We ran DFT-PBEsol on Zn2TeSe (Pmc21) (remark: doubtful) and found that its average high-frequency dielectric constant is 8.162 and its zero-frequency electronic refractive index (directional average) is 2.857.
When the (001) surface of Ti2N (I41/amd) (4.4 Å film) is calculated with RPBE, the density of states N(E) averaged over approximately E_F ± 0.2 eV is 0.554 states/eV per atom.
Measurements on HgS (P3221) find a = 4.14, c = 9.49 Å (cinnabar). We ran r²SCAN+D3(BJ) on cinnabar (mercury(II) sulfide) (P3221) (remark: doubtful) and found that its lattice parameter along the a axis is 4.184 Å.
In the lab, FeAsS (P21/c) shows a band gap of 0.78 eV. When arsenopyrite (iron arsenide sulfide) is calculated with DFT-HSE06 (remark: doubtful), the calculated VBM–CBM gap is 1.4 eV.
We ran DFT (LDA) on a neutral lead antisite on the tin site in PbSnSe2Te (R3m) (35-atom supercell, elemental reference states) (remark: doubtful: it includes the strain energy of another functional's geometry) and found that its formation energy is 0.1 eV.
When a zinc dopant on an indium site in InBr (indium monobromide) (Cmcm) (1-in-12 replacement) is calculated with DFT-PBE, the lattice parameter along the a axis is 4.678 Å, the unit cell dimension b is 12.44 Å, the c lattice constant is 4.486 Å, the mean distance between the dopant and its 5 nearest neighbours is 3.029 Å and the lattice volume change on a per-atom basis is -4.674 %.
In the lab, TiO2 (rutile, P42/mnm) shows a static permittivity of 100 (298 K). When TiO2 (titanium(IV) oxide) (P6222) is calculated with DFT-PBE, the static relative permittivity is 9.
When a neutral selenium vacancy defect in PdSbSe (P213) (simulation box of 24 atoms) is calculated with DFT-PBEsol, the density of states N(E) averaged over approximately E_F ± 0.4 eV is 0.417 states/eV per atom.
We ran optB86b-vdW on a film with its surfaces parallel to the (001) planes of CrB (chromium monoboride) (roughly 9 angstroms thick) and found that its net spin moment is 0.2 μB/atom.
When the (10-10) surface of Pb6SeTe5 (P-3m1) (7.8 Å film) is calculated with HSE06@PBE, the electron affinity (EA) is 4.0 eV.
Experiment gives Ta3N5 (Cmcm) a formation enthalpy of -849.8 kJ/mol (powder, high-temperature oxide melt drop solution calorimetry). We ran WC on anosovite-type tritantalum pentanitride and found that its E_form is -1.4 eV/atom.
We ran rev-vdW-DF2 on a chlorine dopant on a selenium site in 1T-hafnium(IV) selenide (1-in-18 replacement) (remark: doubtful: it includes the strain energy of another functional's geometry) and found that its energy of substitution is -0.7 eV.